r2SCANh run on Li4BrCl3 (space group I-42m) finished: calculated bandgap = 6.9 eV
DFT-PBE run on Dy2Se3 (space group Pnma) finished: volume per atom = 25 Å3/atom
r2SCAN+U run on FeNa4O5 (space group P-1) finished: maximum local magnetic moment = 2.60 μ_B, μ_0M_s = 0.00 T, energetic preference for ferromagnetism over the lowest-lying alternative ordering = -21 meV per magnetic atom
r2SCAN+rVV10 run on NbTiKO5 (space group Pnma) finished: volume per atom = 14 Å3/atom
DFT-HSE06 run on Zr2IBr3 (space group Pm) finished: calculated bandgap = 0.4 eV
PET-MAD, harmonic, on a structure that the potential relaxed and DFT didn't run on copper(II) sulfide (CuS) (space group R-3m) finished: wavenumber of the lowest-lying q = 0 optical phonon computed with an ML potential (negative for an unstable mode) = 18 cm^-1, highest Γ-point phonon frequency without LO-TO splitting (machine-learning potential) = 485 cm^-1, MLIP-predicted frequency of the softest cell-doubling mode (negative for an unstable mode) = 9 cm^-1, most negative phonon frequency (MLIP, 0 if no imaginary modes) = 0 cm^-1, MLIP maximum phonon frequency = 485 cm^-1, first moment of the normalised phonon DOS from a machine-learned potential = 197 cm^-1; vs experiment: CuS (P63/mmc): highest zone-centre phonon 475 cm⁻¹ (film, Raman spectroscopy)
DFT-HSE06 run on K2AgP (space group Cmcm) finished: calculated bandgap = 1.8 eV
r2SCAN+rVV10 run on SrSe15O31 (space group Pm) finished: volume per atom = 14 Å3/atom
DFT-PBE run on GaPdTm (space group Pnma) finished: ρ = 9.90 g cm⁻³, decomposition energy ΔEd (compound minus competing phases) = -51 meV per atom, Fermi-level density of states = 0.54 per eV per atom
DFT-r2SCAN run on FeCa2O3Cl (space group P4/nmm) finished: volume per atom = 14 Å3/atom; vs experiment: volume 14.44 Å³/atom (diffraction)
DFT-r2SCAN run on Ru2SrSb2 (space group I4/mmm) finished: incompressibility = 87 GPa
DFT-r2SCAN run on Os2Re2EuB4 (space group P-4) finished: ρ = 13.63 g cm⁻³, decomposition energy ΔEd (compound minus competing phases) = 48 meV per atom, E_coh = 6.82 eV atom⁻¹, Fermi-level density of states = 0.36 per eV per atom
DFT-PBE run on GaPt6Cr (space group Fm-3m) finished: ρ = 17.70 g cm⁻³, decomposition energy ΔEd (compound minus competing phases) = 16 meV per atom, E_coh = 5.33 eV atom⁻¹, Fermi-level density of states = 1.01 per eV per atom
DFT-r2SCAN run on TiMn2CuO6 (space group P-1) (remark: the magnetic order is undecided) finished: maximum local magnetic moment = 3.86 μ_B, μ_0M_s = 0.00 T, energetic preference for ferromagnetism over the lowest-lying alternative ordering = -45 meV per magnetic atom
DFT-HSE06 run on CuY2LiTe4 (space group Pmc2_1) finished: calculated bandgap = 1.7 eV
r2SCAN+U run on natisite-type lithium vanadyl silicate finished: calculated bandgap = 2.2 eV
r2SCAN+U run on rubidium ferrate (Rb2FeO4) (space group P-3m1) finished: ρ = 3.61 g cm⁻³, decomposition energy ΔEd (compound minus competing phases) = 91 meV per atom
DFT-r2SCAN run on RbCsP3 (space group Fmmm) finished: ΔHf = -0.6 eV atom⁻¹
DFT-PBE run on RuTaB (space group Pmma) finished: calculated bandgap = 0.0 eV
DFT-r2SCAN run on Cs3As5O9 (space group P31m) finished: calculated Eg^dir = 3.75 eV
DFT-r2SCAN run on ThLu2SrO6 (space group Pmc2_1) finished: ρ = 8.75 g cm⁻³, decomposition energy ΔEd (compound minus competing phases) = 60 meV per atom, E_coh = 7.09 eV atom⁻¹
DFT-r2SCAN run on sodium lanthanum oxide (NaLaO2) (space group C2/m) finished: total magnetic moment per atom = 0.0 μB per atom
r2SCAN with spin-orbit coupling run on SnHgTl2Te4 (space group I-42m) finished: VBM spin splitting (r2SCAN) = 0.000 meV, Rashba parameter at the VBM (r2SCAN) = 0.06 eV Å, fraction of the valence-band-edge spin texture along a single axis (r2SCAN) = 50 %, overall single-axis fraction of the VBM spin texture (r2SCAN) = 50 %, spin splitting at the bottom of the conduction band with the r2SCAN meta-GGA = 3 meV
r2SCAN+rVV10 run on iron(II) oxide (FeO) (space group Pnma) finished: maximum local magnetic moment = 3.35 μ_B, μ_0M_s = 0.00 T, magnitude of the spin polarization at the Fermi level = 0.0 %, energetic preference for ferromagnetism over the lowest-lying alternative ordering = -46 meV per magnetic atom; vs experiment: FeO (Fm-3m): ordered moment 4.03 μB (for Fe, for the composition Fe₀.₉₉O, at 8 K, by neutron diffraction, on a powder)
DFT-r2SCAN run on rubidium tetrafluoroborate (RbBF4) (space group P4_2/nmc) finished: electronic part of the relative permittivity at the r²SCAN level = 1.79
DFT-PBE run on Cs2PtSb2 (space group Cmcm) finished: total magnetic moment per atom = 0.0 μB per atom
DFT-r2SCAN run on Al2Ir5MgB2 (space group Cmmm) finished: volume per atom = 13 Å3/atom
r2SCAN+rVV10 run on Mn2GeTe3 (space group P6_3/mmc) finished: calculated bandgap = 0.5 eV
DFT-r2SCAN run on EuRh5H2 (space group Cmmm) finished: maximum local magnetic moment = 6.46 μ_B, μ_0M_s = 0.60 T, magnitude of the spin polarization at the Fermi level = 44 %, energetic preference for ferromagnetism over the lowest-lying alternative ordering = 28 meV per magnetic atom
DFT-r2SCAN run on NaLi5O3 (space group R-3m) finished: calculated bandgap = 0.8 eV
DFT-r2SCAN run on FeWB (space group P-62m) finished: ρ = 13.31 g cm⁻³, decomposition energy ΔEd (compound minus competing phases) = 29 meV per atom, E_coh = 6.56 eV atom⁻¹, Fermi-level density of states = 0.36 per eV per atom
DFT-HSE06 run on CdPb2O2Cl2 (space group C2/m) finished: calculated Eg^dir = 3.69 eV, ρ = 6.53 g cm⁻³, decomposition energy ΔEd (compound minus competing phases) = -33 meV per atom